LDA gives ordered Cd$_{0.5}$Zn$_{0.5}$S [#156] ((11$\bar{2}$0) in-plane biaxial strain of +4.5%, no out-of-plane cell relaxation) a mean electron mass of 0.12 electron masses. GGA-PBEsol gives GaAlS3 [Cc] (+0.75% biaxial strain in the (001) plane) a mean electron mass of 0.30 electron masses. LDA+U gives grattarolaite (Fe$_3$O$_7$P) (under biaxial strain of +2.4% in the (0001) plane) (remark: not the ground state; doubtful) a mean electron mass of 2.77 electron masses. LDA predicts that anosovite-type N$_5$Ta$_3$ ((001) in-plane biaxial strain of -3.6%, no out-of-plane cell relaxation) has a mean electron mass of 0.33 electron masses. GGA-PBEsol gives O$_5$SnW [#107] a mean electron mass of 0.99 electron masses. GGA-PBEsol gives CaHf$_2$O$_6$Pb [#123] (P = 6 GPa) a mean electron mass of 0.62 electron masses. GGA-PBEsol gives Ge$_2$O$_6$SiZr [#25] a mean electron mass of 0.38 electron masses. GGA-PBE gives ordered Sc$_{0.75}$Al$_{0.25}$N [#166] (remark: doubtful: the gap is so narrow that the bands may be inverted) a mean electron mass of 0.28 electron masses. r²SCAN predicts that cubic BaO$_3$Zr (+2.25% strain applied along the [001] axis) has a mean electron mass of 0.52 electron masses. r²SCAN predicts that SnSiO4 [Pc] (+4.5% biaxial strain in the (001) plane, other dimensions held) has a mean electron mass of 0.60 electron masses. rev-vdW-DF2 predicts that Al$_2$AsB$_2$N$_3$ [#25] (P = 8 GPa) (remark: doubtful: the gap is so narrow that the bands may be inverted) has a mean electron mass of 0.13 electron masses. r²SCAN gives Hf$_2$O$_8$SiZr [#160] a mean electron mass of 1.34 electron masses. GGA-PBEsol predicts that rhombohedral KNbO3 [R3m] has a mean electron mass of 0.56 electron masses. LDA predicts that B$_3$GaN$_2$P$_2$ [#25] (P = 4 GPa) has a mean electron mass of 0.44 electron masses. GGA-PBEsol predicts that ordered Sc$_{0.75}$In$_{0.25}$N [#166] (+2.4% strain applied along the [1$\bar{1}$00] axis) (remark: doubtful) has a mean electron mass of 0.41 electron masses. LDA predicts that anti-Ruddlesden-Popper Ca$_4$OP$_2$ (under biaxial strain of +1.5% in the (110) plane) has a mean electron mass of 0.27 electron masses. GGA-PBE predicts that ordered MgGe$_{0.5}$Si$_{0.5}$O$_3$ [#146] has a mean electron mass of 0.39 electron masses. GGA-PBEsol predicts that KTeTl [#62] has a mean electron mass of 0.48 electron masses. rev-vdW-DF2 predicts that HfO$_2$ [#137] ((001) in-plane biaxial strain of +4.5%, no out-of-plane cell relaxation) has a mean electron mass of 0.74 electron masses. LDA gives ordered Mg$_{0.5}$Zn$_{0.5}$F$_2$ [#113] a mean electron mass of 0.50 electron masses. PBEsol+SOC predicts that a free-standing 2D crystal of SSeW has a mean electron mass of 0.38 electron masses. mBJ gives wurtzite InP [P63mc] (-1% biaxial strain in the (11-20) plane) a mean electron mass of 0.13 electron masses. Experiment gives InP (P63mc) an electron mass of 0.078 m_e (nanostructure, along c, magneto-photoluminescence up to 29 T). LDA predicts that Mn$_2$O$_6$SnTi [#146] has a mean electron mass of 1.44 electron masses. PBE+D3(BJ) gives ordered AlSe$_{0.75}$S$_{0.25}$ [#160] a mean electron mass of 0.45 electron masses. GGA-PBE predicts that GeO$_8$Si$_2$Zr [#119] has a mean electron mass of 0.35 electron masses. GGA-PBEsol predicts that α-Ga$_4$GeO$_8$ has a mean electron mass of 0.26 electron masses. WC predicts that Cd$_2$MgS$_3$ [#156] (under biaxial strain of +3.6% in the (0001) plane) has a mean electron mass of 0.15 electron masses. GGA-PBE gives Hf$_3$O$_8$Sn [#121] a mean electron mass of 0.70 electron masses. GGA-PBE predicts that ScIn2AlN4 [C2] has a mean electron mass of 0.19 electron masses. LDA predicts that MoW3S8 [Imm2] (remark: doubtful) has a mean electron mass of 0.50 electron masses. GGA-PBEsol gives ordered Al$_{0.8}$Ga$_{0.2}$N [#166] a mean electron mass of 0.42 electron masses. GLLB-SC gives a free-standing 2D crystal of Se$_2$SnZn (remark: doubtful) a mean electron mass of 0.19 electron masses.